{"compound": "(OF2)(PF5)", "space_group": "P2_1", "method": "the Bethe-Salpeter equation for an X-ray absorption spectrum (on r2SCAN's bands)", "σ_abs at the first O K-edge XAS peak (BSE) [Mb]": 10.18}
{"compound": "Ga4Zr3O12", "space_group": "P4/nbm", "system": "(110)-oriented surface", "method": "DFT (r2SCAN)", "E_surf [J/m²]": 1.37}
{"compound": "RbBa3O2", "space_group": "Cmcm", "method": "DFT (r2SCAN)", "rigidity modulus [GPa]": 3, "E-modulus [GPa]": 7}
{"compound": "hexagonal osmium monoboride", "method": "DFT (PBEsol)", "rigidity modulus [GPa]": 227, "E-modulus [GPa]": 568}
{"compound": "TiGeO4", "space_group": "Pmn2_1", "method": "DFT (r2SCAN)", "density [g/cm³]": 5.18, "energy relative to competing phases [meV per atom]": 11, "E_coh [eV/atom]": 5.88}
{"compound": "Se5S", "space_group": "P2/c", "method": "hybrid DFT (HSE06)", "theoretical E_g^dir [eV]": 1.67}
{"compound": "orthorhombic SiSe2", "space_group": "Ibam", "method": "r2SCAN+rVV10", "magnetic moment [Bohr magnetons per atom]": 0.00}
{"compound": "CaYNbVO6", "space_group": "Pc", "method": "r2SCAN+U", "magnetic moment [Bohr magnetons per atom]": 0.00}
{"compound": "MgAl3NOF12", "space_group": "Cm", "method": "HSE06+D3", "theoretical E_g^dir [eV]": 4.49, "density [g/cm³]": 2.56, "energy relative to competing phases [meV per atom]": 4}
{"compound": "baddeleyite-type titanium dioxide", "space_group": "P2_1/c", "measured": "TiO2 (phase not stated): formation enthalpy -939.7 kJ/mol (298.15 K)", "method": "r2SCANh", "formation energy from the elements [eV/atom]": -3.32}
{"compound": "Li2Ti3Sb3", "space_group": "P6_3/mcm", "system": "(10-10)-oriented surface", "method": "DFT (r2SCAN)", "E_surf [J/m²]": 0.55}
{"compound": "palladium diselenide", "space_group": "Pnnm", "measured": "PdSe2 (distorted pyrite-type orthorhombic, Pbca): density 6.77 g/cm³", "method": "DFT (r2SCAN)", "density [g/cm³]": 6.25, "energy relative to competing phases [meV per atom]": 49, "E_coh [eV/atom]": 3.33}
{"compound": "molybdenum", "system": "(111)-oriented surface", "measured": "work function 4.3 eV (single crystal, (111) face, thermionic emission)", "method": "DFT (r2SCAN)", "work function [eV]": 4.01}
{"compound": "1T-molybdenum ditelluride", "measured": "MoTe2 (P21/m): formation enthalpy -84 kJ/mol (powder, 298.15 K, quoted from O'Hare and Hope)", "method": "vdW-DF3-opt2", "formation energy from the elements [eV/atom]": -0.08}
{"compound": "SrAs2O6", "space_group": "P-31m", "method": "HSE06 with spin-orbit coupling where it matters, at 300 K", "n-type DOS effective mass m_d* at the HSE06 level [m₀]": 0.46}
{"compound": "Na8LiSr(CN2)5(N3)", "space_group": "P4/mmm", "method": "DFT (r2SCAN)", "density [g/cm³]": 2.24, "E_coh [eV/atom]": 4.57}
{"compound": "rock salt zirconium nitride", "system": "spin-orbit: if heavy", "measured": "superconducting temperature 10.7 K (NaCl type, 3.5% vacancies)", "method": "isotropic Eliashberg theory in r2SCAN", "T_c (isotropic Migdal–Eliashberg) [K]": 13.6}
{"compound": "CuBeSe2", "space_group": "I-42d", "method": "DFT (r2SCAN)", "incompressibility [GPa]": 76}
{"compound": "Ta7B8S8", "space_group": "P3m1", "method": "DFT (r2SCAN)", "magnetic moment [Bohr magnetons per atom]": 0.00}
{"compound": "La6YS8", "space_group": "Fm-3m", "method": "r2SCAN+rVV10", "formation energy from the elements [eV/atom]": -2.46}
{"compound": "sillimanite (Al2SiO5)", "measured": "band gap 9.1 eV (single crystal, XPS valence edge plus core-level electron energy loss onset)", "method": "hybrid DFT (HSE06)", "theoretical E_g^dir [eV]": 7.23}
{"compound": "GaAlO3", "space_group": "R-3", "system": "temperature: 300", "method": "Boltzmann equation in the hybrid HSE06", "HSE06 lattice thermal conductivity κ_lat at 300 K, averaged over x, y and z [W m⁻¹ K⁻¹]": 15.7, "lattice contribution to the thermal conductivity at 300 K, minimized over direction (Boltzmann equation, HSE06 hybrid functional) [W m⁻¹ K⁻¹]": 15.00, "κ_L anisotropy (max/min) at 300 K from the HSE06 phonon BTE": 1.14, "average phonon broadening relative to mode frequency at 300 K from the BTE with the HSE06 hybrid functional [%]": 1.30, "relative weight of the Wigner coherence term in κ_lat at 300 K (BTE with the HSE06 hybrid functional) [%]": 3.00}
{"compound": "LiMgTiF6", "space_group": "P312", "method": "hybrid DFT (HSE06)", "remark": "with a line 68% as strong at 408 cm⁻¹", "dominant Raman peak frequency from the HSE06 hybrid functional [cm-1]": 541}
{"compound": "thorium dinitride", "space_group": "Pbca", "system": "spin polarisation off", "method": "DFT (r2SCAN)", "formation energy from the elements [eV/atom]": -1.26}
{"compound": "spinel cadmium thioaluminate", "method": "r2SCAN+rVV10", "magnetic moment [Bohr magnetons per atom]": 0.00}
{"compound": "BiCuS", "space_group": "P1", "method": "DFT (r2SCAN)", "density [g/cm³]": 7.06, "energy relative to competing phases [meV per atom]": 75, "E_coh [eV/atom]": 3.21, "electronic DOS g(E_F) [per eV per atom]": 0.09}
{"compound": "ZrTi6N7", "space_group": "R-3", "system": "spin-orbit: if heavy", "method": "anisotropic Eliashberg theory in r2SCAN", "anisotropic Migdal–Eliashberg critical temperature T_c (r²SCAN, SOC-corrected where applicable) [K]": 5.1}
{"compound": "tetragonal potassium copper fluoride", "space_group": "I4/mcm", "method": "DFT (r2SCAN)", "rigidity modulus [GPa]": 31, "E-modulus [GPa]": 81}
{"compound": "CaVO3", "space_group": "P2_1/c", "method": "r2SCAN+U", "volume [Å3/atom]": 10.8}
{"compound": "BaAg2", "space_group": "P6/mmm", "method": "DFT (r2SCAN)", "intermediate-to-maximum principal plasma frequency ratio": 1, "α_sol (flat surface) [%]": 42, "LSPR quality factor −ε′/ε″ (λ = 1064 nm)": 0.18, "reflectivity R(λ = 1064 nm) [%]": 56, "absolute reflectance anisotropy between polarizations at 1064 nm [points]": 6}
{"compound": "CrTiTaO6", "space_group": "P4_2nm", "method": "DFT (r2SCAN)", "formation energy from the elements [eV/atom]": -3.00}
{"compound": "CaFeF5", "space_group": "P2_1/c", "method": "r2SCAN+U", "rigidity modulus [GPa]": 29, "E-modulus [GPa]": 74}